DFT results

Compound  Symmetry  Case  Functional  Remark  E_form [eV atom⁻¹]  measured
antifluorite dimagnesium stannide  -  -  OFR2  -  -0.23  formation enthalpy -76.57 kJ/mol (antifluorite, 300 K)
tetragonal lanthanum oxide chloride  -  -  SCAN  -  -3.56  formation enthalpy -1011 kJ/mol
In₆S₇ (hexaindium heptasulfide)  P2₁/m  -  PBE+D3  -  -0.58  -
TeCl₄ (tellurium(IV) chloride)  C2/c  -  RPBE  it relaxed far from the starting structure  -0.62  formation enthalpy -323.84 kJ/mol, or -0.67128 eV/atom (298 K)
KSi₂P₃  C2/c  -  DFT (LDA)  -  -0.38  -
aragonite calcium carbonate  Pnma  -  revPBE+D3  -  -2.26  formation enthalpy -1207 kJ/mol (orthorhombic)
α-trilithium nitride  -  -  DFT (LDA)  -  -0.56  formation enthalpy -164 kJ/mol
Td-tungsten(IV) telluride  -  -  optB86b-vdW  -  -0.08  formation enthalpy -38 kJ/mol (single crystal, 298.15 K, fluorine combustion calorimetry)
rock-salt ZrN  Fm-3m  -  BLYP  -  -1.66  formation enthalpy -87 kcal/mol (298 K)
Heusler AlVMn₂  Fm3̄m  -  DFT-r2SCAN  -  -0.36  -
PbPt  P6₃/mmc  -  LAK  -  -0.24  formation enthalpy -69 kJ/mol (give or take 0.034, by direct synthesis calorimetry)
Co₃Lu  R3̄m  -  PET-OMATPES (a learned potential that was trained on r²SCAN), at its own relaxed structure and not DFT's  -  -0.20  -
magnesite (magnesium carbonate)  R3̄c  -  rVV10  -  -2.19  formation enthalpy -1095.8 kJ/mol (298 K)
ZnSO₄·7H₂O  P2₁2₁2₁  -  DFT-PBEsol  -  -1.22  formation enthalpy -735.79 kcal/mol for ZnSO4(H2O)7 (298 K)
AlB2-type manganese diboride  -  -  DFT (LDA)  -  -0.28  formation enthalpy -94.1 kJ/mol (hexagonal, 298.15 K)
CdMg₃  P6₃/mmc  -  HSEsol  -  -0.08  formation enthalpy -22.6 kJ/mol for CdMg3 (DO19)
CsSbSe₂  P2₁/c  -  DFT-PBEsol  -  -0.70  -
InKS₂  C2/c  -  revPBE  -  -0.93  -
α-ThSi2-type lanthanum disilicide  -  -  MS2  -  -0.58  formation enthalpy -44.4 kcal/mol (298 K)
chalcopyrite CuInSe2  I-42d  -  DFT (LDA)  -  -0.40  formation enthalpy -200 kJ/mol
Mn₂BiO₅  Pbam  -  B3LYP  -  -1.76  -
pyrite FeS2  Pa-3  on the r2SCAN structure  RPA  -  -0.57  formation enthalpy -42.6 kcal/mol (pyrite, 298 K)
AlAs (aluminium arsenide)  -  -  OFR2  -  -0.55  formation enthalpy -116.3 kJ/mol (zincblende, 300 K)
dioptase (CuSiO₃·H₂O)  -  -  DFT-PBEsol  -  -1.59  formation enthalpy -324.8 kcal/mol for CuSiO3(H2O) (dioptase)